First-principles data

Formula, Symmetry, System, measured, Method, Theoretical VBM–CBM gap [eV]
wurtzite InSb, P63mc, -, "InSb (sphalerite, F-43m): band gap = 0.18 eV (at Γ)", B3LYP, 0.41
CsPbCl2Br, P4/mmm, -2% uniaxial strain along [100], "unstrained CsPbCl2Br (alloy, Pnma): band gap = 2.88 eV", PBEsol, 1.40
ordered In₀.₇₅Ga₀.₂₅Te, "I422, tetragonal", -, -, HSEsol, 0.48
YGa₄N₅, "C2/m, monoclinic", -, -, r²SCAN+D3(BJ), 2.03